Relaxed structures from a DFT study of Sn on S's site in Sb2S3 (Pnma)

They can include metastable forms and reference structures, such as a clean host or a free molecule. Learned potentials proposed many of the starting structures, and made any amorphous part.

A periodic cell (S35Sb24Sn, charge -1, net moment 1 μB), relaxed in DD-RSH-CAM:
60
Lattice="0 0 -11.2231 0 -11.4668 0 -11.522 0 0" pbc="T T T"
Sb -3.851 -10.246 -11.157
Sb -0.017 -10.203 -11.214
Sb -7.706 -10.247 -11.145
Sb -9.611 -6.868 -10.38
Sb -5.75 -6.897 -10.402
Sb -1.896 -6.869 -10.379
S -9.63 -1.499 -10.204
S -5.788 -1.494 -10.232
S -1.94 -1.506 -10.2
S -9.63 -9.119 -9.392
S -1.892 -9.122 -9.393
S -5.75 -9.084 -9.284
Sb -7.697 -2.553 -8.956
Sb -3.873 -2.562 -8.959
Sb -0.02 -2.637 -8.967
S -11.52 -6.175 -8.682
S -7.713 -6.216 -8.628
S -3.79 -6.213 -8.621
S -7.678 -0.564 -7.448
S -3.872 -0.574 -7.449
S -0.011 -0.638 -7.438
Sb -7.651 -8.234 -7.192
Sb -3.833 -8.234 -7.194
Sb -11.495 -8.259 -7.138
S -9.6 -3.515 -6.689
S -5.766 -3.46 -6.66
S -1.922 -3.515 -6.698
S -9.588 -7.175 -5.878
S -5.745 -7.196 -5.881
S -1.885 -7.206 -5.852
Sb -9.643 -1.233 -5.695
Sb -5.777 -1.204 -5.719
Sb -1.913 -1.243 -5.703
Sb -11.51 -4.573 -4.976
Sb -7.682 -4.569 -4.915
Sb -3.826 -4.576 -4.897
Sn -0.013 -10.262 -4.688
S -7.659 -10.072 -4.521
S -3.926 -10.086 -4.526
S -0.006 -2.278 -4.019
S -7.683 -2.321 -3.937
S -3.846 -2.321 -3.941
Sb -5.786 -8.983 -3.316
Sb -2.088 -8.867 -3.325
Sb -9.478 -8.836 -3.306
S -9.613 -5.164 -3.191
S -5.752 -5.2 -3.164
S -1.896 -5.164 -3.184
S -5.771 -10.894 -1.651
S -9.558 -10.814 -1.678
S -1.971 -10.828 -1.678
Sb -5.741 -3.211 -1.662
Sb -9.579 -3.202 -1.641
Sb -1.908 -3.203 -1.633
S 0.001 -7.954 -0.923
S -7.612 -7.976 -0.803
S -3.905 -7.976 -0.818
S -11.502 -4.298 -0.401
S -7.671 -4.29 -0.402
S -3.81 -4.297 -0.397

A periodic cell (S35Sb24Sn, charge -2), relaxed in DD-RSH-CAM:
60
Lattice="0 0 -11.2231 0 -11.4668 0 -11.522 0 0" pbc="T T T"
Sb -0.034 -10.181 -11.173
Sb -7.736 -10.233 -11.104
Sb -3.844 -10.236 -11.147
Sb -5.752 -6.922 -10.46
Sb -9.675 -6.82 -10.335
Sb -1.835 -6.814 -10.339
S -9.624 -1.504 -10.209
S -5.783 -1.51 -10.24
S -1.936 -1.512 -10.203
S -9.629 -9.113 -9.407
S -1.909 -9.117 -9.434
S -5.743 -9.058 -9.266
Sb -0.015 -2.667 -8.988
Sb -3.872 -2.563 -8.96
Sb -7.692 -2.55 -8.954
S -0.006 -6.053 -8.767
S -7.734 -6.191 -8.637
S -3.765 -6.192 -8.632
S -7.677 -0.558 -7.465
S -3.868 -0.573 -7.462
S -0.01 -0.649 -7.437
Sb -7.663 -8.199 -7.201
Sb -3.827 -8.198 -7.197
Sb -11.502 -8.424 -6.898
S -9.61 -3.525 -6.695
S -5.766 -3.454 -6.681
S -1.906 -3.523 -6.706
S -5.745 -7.18 -5.893
S -9.574 -7.186 -5.827
S -1.9 -7.19 -5.817
Sb -9.689 -1.209 -5.669
Sb -5.788 -1.194 -5.749
Sb -1.888 -1.231 -5.693
Sb -11.501 -4.588 -5.054
Sb -7.692 -4.572 -4.92
Sb -3.816 -4.581 -4.888
Sn -0.005 -10.29 -4.648
S -7.655 -10.105 -4.53
S -3.924 -10.101 -4.525
S -0.005 -2.29 -4.06
S -7.67 -2.323 -3.948
S -3.851 -2.322 -3.947
Sb -5.792 -9.038 -3.264
Sb -9.461 -8.894 -3.275
Sb -2.091 -8.902 -3.307
S -5.748 -5.198 -3.166
S -9.606 -5.148 -3.208
S -1.894 -5.149 -3.197
S -1.98 -10.843 -1.653
Sb -9.561 -3.178 -1.671
Sb -5.737 -3.198 -1.675
Sb -1.919 -3.18 -1.661
S -5.777 -10.942 -1.645
S -9.543 -10.837 -1.632
S -11.519 -7.958 -0.933
S -3.941 -7.994 -0.861
S -7.59 -7.994 -0.821
S -11.496 -4.255 -0.444
S -7.672 -4.281 -0.424
S -3.801 -4.285 -0.415

A periodic cell (S35Sb24Sn, charge +5, atomic moments summing to 0.7 μB), relaxed in r2SCAN+rVV10 with forces of up to 0.19 eV/Å left:
60
Lattice="0 0 -11.2231 0 -11.4668 0 -11.522 0 0" pbc="T T T"
Sb -9.489 -6.764 -10.436
Sb -2.025 -6.775 -10.433
Sb -5.776 -6.816 -10.096
S -5.773 -1.46 -10.137
S -9.661 -1.371 -10.106
S -1.894 -1.385 -10.147
S -5.742 -9.258 -9.562
S -9.597 -9.106 -9.558
S -1.94 -9.125 -9.542
Sb -0.014 -2.838 -9.421
S -0.034 -6.091 -8.858
Sb -7.737 -2.562 -8.886
Sb -3.802 -2.554 -8.905
S -3.819 -6.352 -8.516
S -7.713 -6.342 -8.533
Sb 0.001 -8.455 -7.95
S -7.702 -0.539 -7.328
S -3.817 -0.528 -7.339
S -11.397 -10.877 -6.976
Sb -3.812 -8.593 -7.007
Sb -7.733 -8.601 -6.94
S -9.649 -3.416 -6.615
S -5.751 -3.435 -6.617
S -1.833 -3.388 -6.616
S -9.864 -7.529 -6.076
S -1.646 -7.655 -6.03
S -5.758 -7.296 -5.904
Sb -5.756 -1.12 -5.719
Sb -9.462 -1.272 -5.463
Sb -2.043 -1.254 -5.457
Sn -11.443 -9.436 -4.95
Sb -11.516 -4.591 -4.93
Sb -7.625 -4.598 -4.917
Sb -3.839 -4.598 -4.907
S -7.766 -9.954 -4.528
S -3.868 -9.957 -4.479
S -7.688 -2.315 -3.882
S -3.799 -2.303 -3.891
S -11.515 -2.399 -3.778
Sb -5.82 -8.799 -3.466
S -5.734 -5.13 -3.163
S -9.558 -5.268 -3.127
S -1.948 -5.26 -3.122
Sb -2.169 -8.708 -2.843
Sb -9.453 -8.642 -2.748
S -1.887 -10.959 -1.868
S -5.816 -10.972 -1.835
S -9.618 -10.927 -1.825
Sb -9.513 -3.221 -1.719
Sb -1.979 -3.203 -1.703
Sb -5.742 -3.202 -1.43
S -3.874 -8.105 -1.082
S -7.657 -8.051 -1.014
S -0.01 -8.023 -1.038
S -11.508 -4.269 -0.386
S -7.651 -4.313 -0.283
S -3.823 -4.306 -0.264
Sb -7.597 -10.399 -0.061
Sb -4.001 -10.413 -0.108
Sb -0.028 -10.365 -0.098
